Compound, Symmetry, Functional, Eg^dir (evGW₀) [eV], measured
ordered Cd0.2Zn0.8Te0.8Se0.2, Imm2, evGW0 from r²SCAN, 2.38, -
ZrNCl, R-3m, evGW0 from r²SCAN, 3.56, "smallest direct gap = 3.4 eV (at an unstated temperature, by optical absorption)"
In2CdGeN4, I-42m, evGW0 from r²SCAN, 1.07, -
K2NiF4-type ZnRb2F4, -, evGW0 from r²SCAN, 10.51, -
GaAl3N4, Pm, evGW0 from r²SCAN, 5.72, "Al0.75Ga0.25N (alloy, wurtzite, P63mc): band gap = 5.25 eV (film, 300 K, deep-UV photoluminescence)"
GaY3O6, Cmc21, evGW0 from r²SCAN, 6.43, "band gap = 5.49 eV (powder, UV-visible absorption)"
cubic perovskite SnBaO3, -, evGW0 from r²SCAN, 3.74, "smallest direct gap = 3.5 eV (cubic perovskite, approximate)"
Hf2Sr3O7, Ccce, evGW0 from r²SCAN, 6.50, -
ZrIn2Se3, P21/m, evGW0 from r²SCAN, 0.76, -
NbLiO2, P63/mmc, evGW0 from r²SCAN, 2.54, -
MgGeP2, I-42d, evGW0 from r²SCAN, 2.36, "MgGeP2 (sphalerite, F-43m): band gap = 2.0 eV"
Sn2SeBr2, R-3m, evGW0 from r²SCAN, 1.59, -
Ag3AsSe3, R3c, evGW0 from r²SCAN, 1.98, -
chalcopyrite MgSiP2, I-42d, evGW0 from r²SCAN, 2.43, band gap = 2.03 eV (chalcopyrite)
B1 CaTe, -, evGW0 from r²SCAN, 4.53, -
ordered Ga0.5Al0.5N, P3m1, evGW0 from r²SCAN, 4.87, -